Computed values

crystal & symmetry & system & method & remark & result & lab value \\
\hline
LaCu$_{2}$GaGe & P4/nmm & Al substitutional on Ga ($\mathrm{Al_{Ga}}$), with 12.5% aluminum & N12 & - & electronic density of states near the Fermi level (within about 0.4 eV) 0.448 states/eV per atom & - \\
CoSn₂ & I4/mcm & substitutional Na on the Co site, 1 out of 8 & PET-OMat-S (machine-learned potential) & - & ΔE$_{sub}$ 1.06 eV & - \\
Ba$_{3}$W$_{2}$O$_{9}$ & R-3m & Sr substitutional on Ba ($\mathrm{Sr_{Ba}}$) (site 1 of 2), substituted fraction x = 1/12 & LDA & doubtful: it includes the strain energy of another functional's geometry & ΔE$_{sub}$ -0.03 eV & - \\
VIr$_{2}$TeSe$_{5}$ & Cm & - & SevenNet-0 (machine-learned potential) & - & E$_{form}$ -0.35 eV per atom & - \\
Cs$_{2}$MgSnTe$_{4}$ & I-42m & - & PBEsol & - & m$_{h}$* (harmonic average over directions) 0.486 mₑ; Voigt–Reuss–Hill shear modulus 8.92 GPa; E$_{Hill}$ 22.74 GPa; elastic stiffness constant C$_{11}$ 29.12 GPa; elastic stiffness constant C$_{12}$ 9.54 GPa & - \\
RuCo$_{8}$S$_{8}$ & I4/mmm & Te substitutional on S ($\mathrm{Te_{S}}$) (4-fold site), substituted fraction x = 1/16 & r2SCAN & - & a-axis lattice constant 6.976 angstrom; lattice parameter c 9.882 angstrom; mean distance between the dopant and its 4 nearest neighbours 2.356 angstrom; relative change in volume per atom 2.702 % & - \\
Co$_{2}$NiAl$_{5}$(100) surface & I4mm & d$_{slab}$ = 5.9 Å & v2-sregTM & - & electronic density of states near the Fermi level (within about 0.2 eV) 0.592 states/eV per atom & - \\
GdCu & Pm-3m & (110) surface, 9.7 Å film & HSEsol & doubtful: it includes the strain energy of another functional's geometry & surface energy γ 1.06 J/m² & - \\
SbTaO$_{4}$ & Pnna & N substitutional on O ($\mathrm{N_{O}}$) (2-fold site), with 6.25% nitrogen & SOGGA & doubtful & computed widest band gap in the vicinity of the Fermi level 1.802 eV & undoped SbTaO4 (Pna21): band gap 3.7 eV (powder, diffuse reflectance) \\
Ti4InC2P & P-6m2 & Mg substituting for Ti (site 2 of 2), 1 in 16 & HSE06 & - & ΔE$_{sub}$ 2.45 eV & - \\
ZnO & I4cm & (110) surface, 4.5 Å film & PBEsol & - & electron affinity 4.48 eV & ZnO (P63mc): electron affinity 4.5 eV \\
InGa$_{6}$AlN$_{8}$ & F-43m & neutral N self-interstitial ($\mathrm{N_{i}}$), periodic cell with 32 atoms & r2SCAN & - & largest displacement of a host atom 0.579 angstrom & - \\
TiCoAl$_{4}$ & Amm2 & neutral Co-site vacancy ($\mathrm{V_{Co}}$), supercell size: 36 atoms, reference: pure elements & r2SCAN & - & energy of formation 1.29 eV & - \\
CdZn$_{3}$Se$_{2}$Te$_{2}$(11-20) surface & R3m & d$_{slab}$ = 8.4 Å & r2SCAN & - & electron affinity 3.64 eV & - \\
HfZrB$_{4}$(11-20) surface & P6/mmm & d$_{slab}$ = 7.9 Å & HISS+SOC & doubtful: it includes the strain energy of another functional's geometry & surface energy γ 4.04 J/m² & - \\
Au$_{3}$Ag$_{7}$Zn & P3 & Cu substitutional on Au ($\mathrm{Cu_{Au}}$), substituted fraction x = 1/9 & PBEsol & doubtful & electronic density of states near the Fermi level (within about 0.4 eV) 0.250 states/eV per atom & - \\
Ba$_{2}$TiMnSe$_{6}$ & P-3m1 & - & SevenNet-0 (machine-learned potential) & not the ground state & E$_{form}$ -1.29 eV per atom & - \\
La$_{4}$Co$_{2}$Zn$_{2}$Cd & P2/m & - & r2SCAN & - & V/N 24.1 Å3/atom & - \\
Al2PAs & P-6m2 & (11-20) surface, 7.3 Å film & PBEsol+D3(BJ) & - & computed band-gap energy 0.00 eV & - \\
Ga8P3As5 & Cm & neutral Ga vacancy (site 6 of 8), 32-atom cell, from the pure elements & r2SCAN+D3(BJ) & doubtful: it includes the strain energy of another functional's geometry & energy of formation 3.66 eV & - \\
GeSi$_{5}$(010) surface & P2$_{1}$/m & 7.7 Å slab, dangling bonds saturated with H & HSE03 & - & ionization energy 5.01 eV & - \\
Ga4SiO8 & C2/m & (001) surface, 22.6 Å film & HISS & - & ionization energy 8.45 eV & - \\
Pd$_{2}$Te$_{3}$ & P-3m1 & neutral Pd-site vacancy ($\mathrm{V_{Pd}}$) (7-fold site), periodic cell with 30 atoms & vdW-DF-C09 & - & electronic density of states near the Fermi level (within about 0.4 eV) 0.535 states/eV per atom & - \\
Y$_{3}$Sc$_{4}$AlN$_{8}$ & P2 & neutral Al on the Sc site ($\mathrm{Al_{Sc}}$) (site 4 of 4), periodic cell with 32 atoms & r2SCANh & - & computed widest band gap in the vicinity of the Fermi level 1.345 eV; computed highest occupied to lowest unoccupied eigenvalue gap 1.345 eV & - \\